Computed values

monoclinic Hf2CoNi3Si4 (010) surface (Cm, #8), 3.7 Å slab | PET-OMat-S (machine-learned potential) (remark: doubtful: the cells may differ in a second way, such as a distortion that only some of them made, so their differences needn't come from the stated change) | specific surface energy 2.00 J m-2
BiTeI, Si-on-Bi substitution in a sheet, in-plane strain εxx = εyy = +0.75%, 14.3% Si | PBE+D3(BJ) (remark: doubtful) | electron affinity χ 4.84 eV
In3Ga3Se2Te4 (Cm), sheet, 2 layers | HSE06@PBE (remark: doubtful) | ionization potential (IP) 5.41 eV
MgCo2 (P63/mmc), (10-10) surface, 12.3 Å film | DFT-r2SCAN | net magnetization 1.07 μB per atom
monoclinic CdHg3Sb4S8Cl4 (Pm, #6) | DFT-PBE | ΔEf -0.40 eV/atom
tetragonal NbWAl6 (P4/mmm, #123) | DFT-PBEsol (remark: doubtful) | density of electronic states g(E) within roughly 0.4 eV on either side of the Fermi level 0.369 states/eV per atom
clinocervantite (SbO2), (001) surface plane, 9.1 Å slab | DFT-PBEsol | specific surface energy 1.24 J m-2
monoclinic Si3Ge3N8 (C2, #5) | GLLB-SC | conduction-band effective mass 0.33 m_e
hexagonal ScH2Cl (P6/mmm, #191) | DFT-PBE | ΔEf -0.96 eV/atom
tetragonal NaLiAsPN4 (I-4, #82), neutral vacancy on the Li sublattice, supercell size: 32 atoms | DFT-PBEsol | theoretical widest DOS gap near the Fermi level EF 3.828 eV | theoretical HOMO-LUMO gap 0.000 eV
BaHfS3 (P3m1) | DFT-PBE (remark: doubtful: it includes the strain energy of another functional's geometry) | ΔEf -1.56 eV/atom
trigonal WMo2 (10-10) surface (P-3m1, #164), 15.4 Å slab | EAM (force field) | specific surface energy 2.56 J m-2
trigonal WAlN2 (P3m1, #156) | DFT-PBE (remark: without LO-TO splitting) | highest phonon wavenumber at q = 0 (without LO–TO splitting) 747 cm-1
CrTaO4 (Cmmm), neutral Cr-on-Ta antisite, under -3% of biaxial strain in the (001) plane ({001} on the underlying tetragonal axes), 24-atom cell | DFT-PBE | net spin magnetisation per cell 13 Bohr magnetons | maximum local spin moment 2.553 Bohr magnetons
tetragonal BSbO4 (110) surface (I41/amd, #141), 8.9 Å slab | DFT-r2SCAN | electron affinity χ 6.32 eV
WO2, (100)-oriented film, thickness of about 10 Å, with substitution of the outermost O by Se | DFT-PBEsol | average nearest-neighbor distance ⟨dNN⟩ 2.039 Å | vertical height h between the lowest and highest atoms 11.55 Å | separation between a replacement atom and the closest atom in the rest of the thin film 2.494 Å
rock-salt InN (001) surface, 4.7 Å slab | DFT-r2SCAN | average nearest-neighbor distance ⟨dNN⟩ 2.304 Å | slab thickness d between the centres of the outermost atoms 2.321 Å | smallest interatomic separation 2.304 Å
Sc2AlN3, (001)-oriented film, thickness of about 13 Å, with substitution of the outermost Sc by Y | DFT-PBE | electron affinity χ 1.71 eV
rhombohedral Hg2STe (11-20) surface (R3m, #160), 8.8 Å slab | r2SCAN+D3(BJ) (remark: doubtful: it includes the strain energy of another functional's geometry) | specific surface energy 0.20 J m-2
TiO2, (100)-oriented film, ≈12-Å-thick layer | PW91 | theoretical VBM–CBM gap 1.59 eV
orthorhombic NbMoSe4 (Pmmn, #59), atomically thin sheet, layer count 1 | PBE+D3(BJ) | ΔEf -0.63 eV/atom
Nb (001) surface, 21.5 Å slab | DFT-PBE | work function φ 3.60 eV; vs lab value: work function 4.02 eV (bcc, single crystal, (001) face)
SrCaCu2O4 (I4/mmm), neutral Cu-on-Sr antisite, 32-atom cell, from the pure elements | PET-OMat-S (machine-learned potential) | ΔEf 6.48 eV
tetragonal Ca2H2ClBr (P4mm, #99), Se-on-Cl substitution, on 1 of 4 sublattice sites | PBE+D3(BJ) | cell length a 3.841 Å | unit cell dimension c 7.167 Å | mean distance between the dopant and its 8 nearest neighbours 2.913 Å | change in average atomic volume 0.687 %
hexagonal SrAlSi (P-6m2, #187), Bi-on-Si substitution, on 1 of 8 sublattice sites | DFT-r2SCAN | density of electronic states g(E) within roughly 0.4 eV on either side of the Fermi level 0.393 states/eV per atom
Hf2CN (R-3m), (11-20) surface, 6.4 Å film | DFT-PBE | work function φ 3.06 eV
tetragonal HfZrGe2O8 (I-4, #82), Ga-on-Ge substitution (site 2 of 2), on 1 of 4 sublattice sites | DFT-PBE | net spin magnetisation per cell 1 Bohr magnetons | maximum local spin moment 0.117 Bohr magnetons
tetragonal IrCu (P4/mmm, #123), neutral vacancy on the Ir sublattice, supercell size: 32 atoms | DFT-r2SCAN | density of electronic states g(E) within roughly 0.4 eV on either side of the Fermi level 1.262 states/eV per atom
γ-GaSe | r2SCAN+D4 | average volume per atom 24.7 Å³/atom; vs lab value: GaSe (P63/mmc): volume 24.24 Å³/atom (diffraction)
monoclinic Hf4Ta2In5 (C2/c, #15) | DFT-PBE | ΔEf -0.04 eV/atom
tetragonal RhCoAl2 (P4/mmm, #123) | DFT-PBE | cell length a 2.941 Å | unit cell dimension c 5.826 Å | density 7.112 g/cm³ | average nearest-neighbor distance ⟨dNN⟩ 2.517 Å | smallest interatomic separation 2.495 Å
orthorhombic InAlGaAs3 (110) surface (C2221, #20), 16.5 Å slab | DFT-PBEsol | average nearest-neighbor distance ⟨dNN⟩ 2.517 Å | slab thickness d between the centres of the outermost atoms 15.48 Å | smallest interatomic separation 2.443 Å